{"formula": "ScSeF", "sg": "C2/m", "xc": "DFT-PBEsol", "theoretical smallest direct gap [eV]": 1.595}
{"formula": "CrB-type NbB", "sg": "Cmcm", "case": "+3% biaxial strain in the (010) plane", "xc": "rev-vdW-DF2", "density of states within about 0.2 eV of the Fermi level [states/eV per atom]": 0.241, "mean Fermi velocity [10⁵ m/s]": 5.343}
{"formula": "double perovskite Ba2MnWO6", "xc": "MS2", "remark": "not the ground state", "net moment [μB/atom]": 0.5}
{"formula": "Pb2MgZnSe4", "sg": "Pmmm", "xc": "BLYP", "density of states within about 0.2 eV of the Fermi level [states/eV per atom]": 0.156}
{"formula": "HfNbSnS6", "sg": "R3", "xc": "DFT-HSE06", "theoretical band gap [eV]": 0.0}
{"formula": "monoclinic Rb2BaCd2S4 (rubidium barium cadmium sulfide)", "sg": "No. 12", "xc": "DFT-HSE06", "density [g/cm³]": 3.885, "mean distance to the nearest neighbour [Å]": 2.806, "lattice constant a [Å]": 16.92, "lattice constant b [Å]": 4.343, "lattice constant c [Å]": 8.390, "β of the conventional cell [°]": 113.5}
{"formula": "triclinic C10H15N3O8", "sg": "No. 1", "measured": "volume 8.78 Å³/atom (291 K, diffraction)", "xc": "rVV10", "volume [Å³/atom]": 9}
{"formula": "rhombohedral RbCuF6 (rubidium copper fluoride)", "sg": "No. 166", "xc": "DFT (LDA)", "theoretical smallest direct gap [eV]": 0.592}
{"formula": "tetragonal La2Cu2S5 (lanthanum copper sulfide)", "sg": "No. 84", "xc": "MACE-MPA-0 (machine-learned potential)", "lowest optical phonon at the zone centre (negative if imaginary) [cm⁻¹]": 59.20}
{"formula": "monoclinic NbAs2 (niobium arsenide)", "sg": "No. 12", "measured": "volume 18.01 Å³/atom (295 K, diffraction)", "xc": "DFT-PBEsol", "volume [Å³/atom]": 18}
{"formula": "hexagonal Ca2PdCuP2 (calcium palladium copper phosphide)", "sg": "No. 187", "xc": "M06-SX", "density of states within about 0.2 eV of the Fermi level [states/eV per atom]": 0.122}
{"formula": "Sr3RuFe2S9", "sg": "P-3m1", "xc": "DFT-HSE06", "remark": "doubtful", "net moment [μB/atom]": 0.5}
{"formula": "cubic Co5NiTe8 (cobalt nickel telluride)", "sg": "No. 216", "xc": "MACE-MPA-0 (machine-learned potential)", "remark": "without LO-TO splitting", "top optical phonon [cm-1]": 238}
{"formula": "LaLuAl2O6", "sg": "P4/mmm", "xc": "DFT-r2SCAN", "energy of formation [eV/atom]": -3.5}
{"formula": "orthorhombic ordered Cd0.5Hg0.5S", "sg": "No. 33", "case": "+1.5% biaxial strain in the (001) plane", "xc": "DFT-HSE06", "theoretical band gap [eV]": 1.3}
{"formula": "trigonal LaBiCu2O4 (lanthanum bismuth copper oxide)", "sg": "No. 164", "xc": "WC", "theoretical band gap [eV]": 1.0}
{"formula": "orthorhombic Fe-Ga compound FeGa2", "sg": "No. 70", "xc": "DFT-PBEsol", "energy of formation [eV/atom]": -0.2}
{"formula": "tetragonal Re-Ni-Al compound ReNi5Al", "sg": "No. 123", "case": "on the lattice of MnNi5Al", "xc": "DFT (LDA)", "density of states within about 0.4 eV of the Fermi level [states/eV per atom]": 0.871}
{"formula": "orthorhombic ordered MgP0.5Sb1.5", "sg": "No. 36", "xc": "DFT-HSE06", "theoretical band gap [eV]": 0.6}
{"formula": "D019 Fe3Ga", "case": "+1% uniaxial strain along [0001]", "measured": "unstrained Fe3Ga (Fm-3m): ordered moment 1.5 μB (for Fe, 298 K, site A)", "xc": "TASK", "density of states within about 0.2 eV of the Fermi level [states/eV per atom]": 0.650, "spin polarisation near the Fermi level [%]": -46.23, "largest spin moment on one atom [μB]": 2.616}
{"formula": "cubic NO2", "sg": "Im-3", "xc": "rev-vdW-DF2", "hole mass (harmonic mean over directions) [m_e]": 2.087, "median energy of the optical transitions [eV]": 5.112}
{"formula": "cubic Ni-Fe compound NiFe", "sg": "No. 221", "measured": "NiFe (tetrataenite, P4/mmm): density 8.28 g/cm³", "xc": "DFT-PBEsol", "density [g/cm³]": 8.541, "mean distance to the nearest neighbour [Å]": 2.437, "lattice constant a [Å]": 2.813, "mean distance from the Ni site to its 8 nearest neighbours [Å]": 2.437}
{"formula": "trigonal Sn6N6TeS2", "sg": "No. 162", "xc": "PET-MAD-S 1.6 (machine-learned potential)", "lowest optical phonon at the zone centre (negative if imaginary) [cm⁻¹]": -151.9}
{"formula": "tetragonal TiVF6 (titanium vanadium fluoride)", "sg": "No. 139", "case": "on the lattice of ZrVF6", "xc": "rSCAN", "largest spin moment on one atom [μB]": 2.539}
{"formula": "monoclinic In6PBi2Sb3", "sg": "No. 8", "case": "+3% uniaxial strain along [001]", "xc": "DFT-r2SCAN", "density of states within about 0.4 eV of the Fermi level [states/eV per atom]": 0.074, "energy relative to the unstrained cell [meV/atom]": 5.031, "uniaxial stress, positive in tension [GPa]": 1.595}
{"formula": "tetragonal RuFe2ZnC (ruthenium iron zinc carbide)", "sg": "No. 123", "case": "at 10 GPa", "xc": "PBEsol+DMFT", "theoretical band gap [eV]": 0.0}
{"formula": "Nb2VN3", "sg": "Cm", "case": "+1.2% uniaxial strain along [100]", "xc": "DFT-PBEsol", "density of states within about 0.4 eV of the Fermi level [states/eV per atom]": 0.294, "energy relative to the unstrained cell [meV/atom]": 2.309, "uniaxial stress, positive in tension [GPa]": 6.417}
{"formula": "tetragonal Cd2OTe", "sg": "No. 122", "case": "+1.5% biaxial strain in the (100) plane", "xc": "DFT-r2SCAN", "remark": "doubtful: the gap is so narrow that the bands may be crossed or inverted", "theoretical band gap [eV]": 0.1}
{"formula": "monoclinic SrGeN2O8", "sg": "No. 12", "xc": "DFT-HSE06", "theoretical band gap [eV]": 4.7}
{"formula": "tetragonal Nb-Ir-Co compound NbIr2Co", "sg": "No. 123", "xc": "PBEsol+DMFT", "largest lasting moment of a d shell in the paramagnet [μB]": 0.163, "largest instantaneous moment of a d shell [μB]": 1.696, "mass enhancement of the quasiparticles": 1.202}
{"formula": "monoclinic K2NbCl2Br4", "sg": "No. 12", "xc": "DFT-PBEsol", "energy of formation [eV/atom]": -1.5}
{"formula": "tetragonal Ru-Fe-Ga compound Ru4FeGa5", "sg": "No. 123", "xc": "DFT-r2SCAN", "remark": "doubtful", "net moment [μB/atom]": 0.3}